GdMgScO4 (space group Pnma) / r²SCAN (remark: the magnetic order is undecided) / net magnetic moment μ: 0.00 μB per atom
SbIO5 (space group C2/c) / HSE / mean atomic volume: 13.5 Å^3/atom
Ti$_3$CBi (space group Cmcm) / the Boltzmann equation for a metal (on r²SCAN's electron-phonon coupling, with PBEsol's spin-orbit correction) / electron mean free path λ at 300 K (r2SCAN, with any SOC correction): 3.6 nm / r2SCAN electron-phonon resistivity at 300 K, SOC-corrected where applicable: 55.25 μΩ cm / electrical resistivity of a square nanowire 8 nm wide at 300 K (r2SCAN, with any SOC correction): 37.9 μΩ cm / electron Drude lifetime τ$_D$ at T = 300 K from r2SCAN, with spin–orbit correction if any: 10.6 fs / maximum-to-minimum directional resistivity ratio: 5.19 / phonon-limited resistivity along the most conductive direction at 300 K: 31.15 μΩ cm
Hf$_5$Cu$_3$ (space group P4/mmm) / r²SCAN (remark: the magnetic order is undecided) / maximum on-site magnetic moment: 0.18 μB / magnetic polarization J: 0.03 T / abs(P(E$_F$)): 4 % / E(lowest non-FM order) − E(FM): 1 meV per magnetic atom
scheelite hafnium germanate, temperature: 300, grain: 20, mass of: Hf, mass: 89.0 / Boltzmann equation in r²SCAN, with Hf's mass set to 89 / r2SCAN Boltzmann-transport lattice thermal conductivity κ$_{lat}$ at 300 K, averaged over x, y and z, with the mass of one element artificially changed: 14.34 W/(m K) / largest principal value of the r2SCAN BTE lattice thermal conductivity tensor at 300 K with the mass of one element artificially altered: 16.44 W/(m K) / κ$_{lat}$ along the lowest-conductivity axis (T = 300 K, BTE, r²SCAN, mass of one atomic species changed): 10.13 W/(m K) / ratio of maximum to minimum directional lattice thermal conductivity at 300 K from the Boltzmann transport equation with r2SCAN and an altered atomic mass for one element: 1.62 / isotopically pure average lattice thermal conductivity at 300 K (r2SCAN, BTE, one element's mass changed): 14.57 W/(m K) / r²SCAN BTE mode-averaged phonon linewidth normalized by frequency at 300 K with mass substitution on one element: 1.07 %
InV$_2$O$_5$ (space group Cmcm), (023) facet / r²SCAN / γ$_{surf}$: 0.84 J m⁻²
NdPdBi (space group F$\bar{4}$3m) / r²SCAN / ΔE$_f$: -1.07 eV atom⁻¹
Pa3B2C4 (space group Immm) / r²SCAN / theoretical band gap: 0.00 eV
TiTe$_5$ (space group Cmcm) / r²SCAN / width of the photon-energy range with indefinite permittivity: 0.00 eV / metric chroma (C*): 3 / perceptual lightness L*: 74 / a* (+ red, − green): 0.00 / b* value: 3 / lowest principal plasma energy: 0.34 eV
cadmium diarsenide (space group I4$_1$22) / an optimally tuned hybrid with spin-orbit coupling / theoretical band gap: 0.90 eV; vs measured: band gap 1.0 eV (approximate value, crystalline)
AgHg$_2$InTe$_4$ (space group I$\bar{4}$2m) / HSE06+D3 / theoretical band gap: 0.58 eV
corundum-type indium sulfide / HSEsol / mean atomic volume: 21.5 Å^3/atom; vs measured: volume 21.83 Å³/atom (diffraction)
GaAl$_3$N$_4$ (space group Pm) / r²SCAN / lattice thermal conductivity along the a axis at 300 K from the Boltzmann transport equation with r2SCAN: 123.14 W/(m K) / lattice thermal conductivity along the b axis at 300 K (BTE, r2SCAN): 174.80 W/(m K) / phonon thermal conductivity along the c axis at 300 K from r2SCAN Boltzmann transport calculations: 130.66 W/(m K) / κ-weighted median phonon MFP (r2SCAN, BTE, 300 K): 517.1 nm / directionally averaged lattice thermal conductivity κ$_l$ at 300 K for a monoisotopic composition (Peierls–Boltzmann equation, r2SCAN): 148.45 W/(m K) / relative weight of four-phonon processes in the scattering of heat-conducting phonons at 300 K (r2SCAN Boltzmann transport): 1.9 %
Cu$_2$ZnSiTe$_4$ (space group Pmn2$_1$) / HSE06+D3 / theoretical min. direct gap: 1.38 eV / crystal density: 5.95 g/cc / E$_{compound}$ − E$_{competing}$ phases: -6 meV/atom; vs measured: Cu2ZnSiTe4 (stannite, I-42m): density 5.77 g/cm³ (300 K, X-ray); Cu2ZnSiTe4 (tetragonal, I-42m): band gap 1.47 eV
Ag4Zn3 (space group I4/mmm), (001) surface / r²SCAN / workfunction: 4.23 eV
Zn$_2$Sn$_2$AsP$_3$ (space group C2) / DD-r²SCANH with spin-orbit coupling / theoretical band gap: 1.39 eV